Calculated properties

In the lab, BaTiO3 (Pm-3m) shows a band gap of 3.41 eV (thermal gap from high-temperature equilibrium conductivity (above 600 C), conductivity minimum vs PO2). When cubic BaTiO3 [Pm-3m] is calculated with r²SCANh, the calculated smallest direct gap is 3.034 eV.
When ZrP2S6 [Fdd2] is calculated with PBE, the calculated smallest direct gap is 2.031 eV.
In experiments on unstrained SiO2 (P42/mnm), the optical gap is 8.75 eV (single crystal, 290 K, optical absorption threshold). When quartz (SiO2) [No. 154] ((0001) plane strained biaxially by -1.5%) is calculated with GW (G₀W₀@PBE), the calculated smallest direct gap is 9.110 eV.
In experiments on unstrained Ge1 Se1 (Pnma), the smallest direct gap is 1.15 eV (single crystal, room-temperature absorption). When orthorhombic Ge1 Se1 [No. 62] (in the GeS lattice) is calculated with LDA (remark: doubtful: the gap is so narrow that the bands may be crossed or inverted), the calculated smallest direct gap is 0.255 eV.
We ran r²SCAN on trigonal Cd2 Hg1 S1 Te2 [No. 156] and found that its calculated smallest direct gap is 0.210 eV.
We ran HSE06@PBE on ZnPtF6 [R-3] and found that its calculated smallest direct gap is 4.336 eV.
We ran mBJ on tetragonal cesium lanthanum tin oxide CsLaSn2O6 [No. 121] and found that its calculated smallest direct gap is 2.193 eV.
When rhombohedral C8 Si7 Sn1 [No. 160] is calculated with revPBE, the calculated smallest direct gap is 2.179 eV.
When monoclinic aluminum chloride AlCl3 [No. 12] is calculated with HSE06@PBE, the calculated smallest direct gap is 6.682 eV.
We ran HSE06@PBE on tetragonal tin zinc oxide SnZnO2 [No. 99] (under an applied pressure of 6 GPa) and found that its calculated smallest direct gap is 1.834 eV.
When Ge1 Mg1 N2 (Pna21) is measured, the band gap is 4.28 eV (film, optical transmittance). When trigonal Ge1 Mg1 N2 [No. 156] is calculated with HSE06, the calculated smallest direct gap is 1.260 eV.
When cubic PbTiO3 [Pm-3m] is calculated with PBEsol, the calculated smallest direct gap is 1.536 eV.